Calculated properties

With r2SCAN+D3(BJ), we obtain for a sheet of ordered In0.5Ga0.5Se (bilayer, one layer rotated by 180°, Se at the hollow site) (remark: doubtful) an ionization energy of 5.57 eV. With optB88-vdW, we obtain for In2AlGaN2As2 in Pm, monoclinic (1/1 SL) an electronic density of states near the Fermi level (within about 0.4 eV) of 0.100 states/eV per atom. Calculations on CoNi4Ir7 in Cmmm with MACE-MPA-0 (machine-learned potential) yield a Voigt–Reuss–Hill shear modulus of 138.4 GPa, a modulus of elasticity (Hill average) of 361.1 GPa, a largest normal-mode wavenumber at the simulation cell's Brillouin-zone center of 212.6 cm⁻¹, a Poisson's ratio from the Hill-averaged bulk and shear moduli of 0.304, an aggregate compressional wave velocity V_P of 5.344 km s⁻¹ and a polycrystalline transverse sound velocity of 2.834 km s⁻¹. Calculations on CsKAgF5 in Pmmm, orthorhombic (1/1 SL) with r2SCAN meta-GGA yield an average bond length from K to its 10 closest atoms of 2.940 Å. Calculations on HfCo4Zn in F-43m, cubic with HSE03 yield a computed E_g of 0.00 eV. With WC, we obtain for Fe2CoGe in F-43m a net magnetization of 1.26 μB/atom. In experiments on it, the saturation moment per atom is 1.25 μB (polycrystal, 5 K, SQUID magnetometry at 5 T). With GGA-PBEsol, we obtain for Co4Ni4N in Pmm2, orthorhombic (2/2 SL) a mass density of 8.965 g cm⁻³, an average distance from each atom to its closest neighbor of 1.982 Å, a lattice parameter a of 5.029 Å, a lattice parameter b of 7.111 Å, a lattice parameter c of 5.020 Å and a mean nearest-neighbor distance d_NN(Co) of 1.996 Å. With PET-OMat-S (machine-learned potential), we obtain for Fe4RbKSe4 in P4/nmm, tetragonal (2/2 SL) a V/N of 21.6 Å³ per atom. With r2SCAN meta-GGA, we obtain for NbVFe in P4/mmm, tetragonal (1/1 SL) (remark: doubtful) a formation energy of 0.00 eV per atom. With r2SCAN0, we obtain for SnMgSeTe in P63mc, hexagonal a computed E_g of 2.00 eV. With EV93, we obtain for BeHgSi2As4 in I-4 an effective mass of electrons of 0.29 m0. With r2SCAN meta-GGA, we obtain for CsNiS2 in R-3m, rhombohedral a net magnetization of 0.25 μB/atom. With r2SCAN meta-GGA, we obtain for Sc3TiNiPt in Pmma (2 + 2 superlattice) an electronic density of states near the Fermi level (within about 0.4 eV) of 0.898 states/eV per atom. With MACE-MPA-0 (machine-learned potential), we obtain for Ti2Cu5Ni5 in Pmmm, orthorhombic (1/1 SL) a compression modulus of 157 GPa. With GGA-PBEsol, we obtain for Zr6PtPd in Pm-3, cubic a formation energy of -0.46 eV per atom. Calculations on Hf2Zr2MnFe3 in P4mm, tetragonal (2/2 SL) with BLYP yield a net magnetization of 0.00 μB/atom. Calculations on NbWIr6 in P-3m1, trigonal (2/2 SL) with r2SCAN meta-GGA yield a computed E_g of 0.00 eV. With r2SCAN meta-GGA, we obtain for In2BPBi2 in I-4m2, tetragonal a V/N of 28.0 Å³ per atom. Calculations on Ni3Cd in P63/mmc with GGA-PBEsol yield a formation energy of 0.11 eV per atom. With LDA+SOC, we obtain for LaCePt8 in P4/mmm, tetragonal (1/1 SL) a formation energy of -0.47 eV per atom. Calculations on KRuO3 in Pm-3m, cubic with OFR2 (remark: doubtful: it includes the strain energy of another functional's geometry) yield a formation energy of -1.30 eV per atom. Calculations on WPtRhCo in Ama2, orthorhombic (1/1 SL) with HSE06 hybrid DFT (remark: doubtful: it includes the strain energy of another functional's geometry) yield a formation energy of -0.24 eV per atom. Calculations on Zr2C in P-3m1 with SCAN+rVV10 yield a formation energy of -0.73 eV per atom. With MACE-MPA-0 (machine-learned potential), we obtain for TaNi in Pmma a largest normal-mode wavenumber at the simulation cell's Brillouin-zone center of 206.3 cm⁻¹. With BEEF-vdW, we obtain for strontium dioxide (SrO2) in C2/c, monoclinic a formation energy of -2.04 eV per atom. When SrO2 (I4/mmm) is measured, the formation enthalpy is -641.42 kJ/mol (298 K). With DFT-LDA, we obtain for a sheet of Ni3GaTe2 a work function φ of 4.48 eV. Calculations on CuAl2-type AgIn2 with r2SCAN meta-GGA yield a formation energy of -0.04 eV per atom. Calculations on ZnRuPt3 in P2/c, monoclinic (2/2 SL) with r2SCAN meta-GGA yield a formation energy of -0.08 eV per atom. With GGA-PBEsol, we obtain for Nb2Te2S in C2/m a formation energy of -0.71 eV per atom. Calculations on MgZnPN3 in Cm, monoclinic (1/1 SL) with HSE06 hybrid DFT yield an effective mass of electrons of 0.36 m0. With MS1, we obtain for Tl2Al2P2SbAs in Pm, monoclinic (2/2 SL) a V/N of 26.8 Å³ per atom. Calculations on Ca2Mn2SbAsH2 in P21/m, monoclinic (2/2 SL) with r2SCAN meta-GGA (remark: not the ground state) yield a net magnetization of 0.80 μB/atom.